Computed values

Task: estimate the HSE06 result for a neutral In-on-Al antisite (In_Al) (site 1 of 3) in In3GaAl3P7 (Imm2, No. 44) (simulation box of 28 atoms).
Answer: calculated maximum bandgap in the neighbourhood of the Fermi energy 2.206 eV and calculated gap between the highest occupied and lowest unoccupied levels 2.206 eV

Q: What does LDA give for CaO2 (C2/c, No. 15)?
A: The calculated maximum bandgap in the neighbourhood of the Fermi energy is 3.127 eV and the calculated gap between the highest occupied and lowest unoccupied levels is 3.127 eV.

Task: estimate the HSE06 result for a neutral Zn vacancy (V_Zn) in Cd3ZnSTe3 (Amm2, No. 38) (simulation box of 32 atoms).
Answer: calculated maximum bandgap in the neighbourhood of the Fermi energy 1.413 eV and calculated gap between the highest occupied and lowest unoccupied levels 0.000 eV

Q: What does HSE06 give for a P-for-Se substitution (P_Se) (site 1 of 2) in a sheet of ZrSe2I2 (1-in-12 replacement)?
A: The calculated maximum bandgap in the neighbourhood of the Fermi energy is 1.088 eV, the calculated gap between the highest occupied and lowest unoccupied levels is 1.088 eV, the total spin moment per cell is 1 Bohr magnetons and the maximum spin magnetic moment on a single atom is 0.197 Bohr magnetons.

Task: estimate the r²SCAN+D3(BJ)-ATM result for a neutral As vacancy (V_As) (site 3 of 3) in In5AlAs6 (P31m, No. 157) (simulation box of 36 atoms).
Answer: calculated maximum bandgap in the neighbourhood of the Fermi energy 0.470 eV and calculated gap between the highest occupied and lowest unoccupied levels 0.000 eV

Task: estimate the r2SCAN result for a neutral Al vacancy (site 2 of 3) in Ga2Al3BAs6 (Pm) (24-atom cell).
Answer: calculated maximum bandgap in the neighbourhood of the Fermi energy 0.501 eV and calculated gap between the highest occupied and lowest unoccupied levels 0.000 eV

Task: estimate the HSE06 result for LaZr2NbO8 (C2, No. 5).
Answer: calculated maximum bandgap in the neighbourhood of the Fermi energy 5.026 eV and calculated gap between the highest occupied and lowest unoccupied levels 5.026 eV

Task: estimate the HSE06 result for Si substituting for N (site 3 of 8) in InAlN2 (Pm) (1 in 16).
Answer: calculated maximum bandgap in the neighbourhood of the Fermi energy 0.329 eV, calculated gap between the highest occupied and lowest unoccupied levels 0.102 eV, total spin moment per cell 1 Bohr magnetons and maximum spin magnetic moment on a single atom 0.226 Bohr magnetons
Experiment gives Al0.5In0.5N (alloy, wurtzite, P63mc) an optical gap of 2.56 eV (film, sputtered on sapphire, degenerate n-type 10^20-10^21 cm-3, Burstein-Moss shifted).

Task: estimate the LDA result for a neutral C self-interstitial (C_i) in ordered Sn0.125Si0.875C (C2, No. 5) (simulation box of 48 atoms).
Answer: calculated maximum bandgap in the neighbourhood of the Fermi energy 0.536 eV and calculated gap between the highest occupied and lowest unoccupied levels 0.142 eV

Q: What does PBEsol give for an In-for-Sr substitution (In_Sr) in Sr2CrTaO6 (I4/m, No. 87) (1-in-8 replacement) (remark: not the ground state)?
A: The calculated maximum bandgap in the neighbourhood of the Fermi energy is 0.587 eV and the calculated gap between the highest occupied and lowest unoccupied levels is 0.000 eV.

Q: What does PBE0 give for delafossite CuGaO2 (R-3m, No. 166)?
A: The calculated maximum bandgap in the neighbourhood of the Fermi energy is 3.183 eV and the calculated gap between the highest occupied and lowest unoccupied levels is 3.183 eV.
In the lab, CuGaO2 (R-3m) shows a band gap of 2.55 eV (powder, optical absorption).

Q: What does HSE06 give for ReSi5N8 (P1, No. 1) (dopants on mutually distant sites)?
A: The calculated maximum bandgap in the neighbourhood of the Fermi energy is 1.473 eV, the calculated gap between the highest occupied and lowest unoccupied levels is 1.473 eV, the total spin moment per cell is 2 Bohr magnetons and the maximum spin magnetic moment on a single atom is 0.501 Bohr magnetons.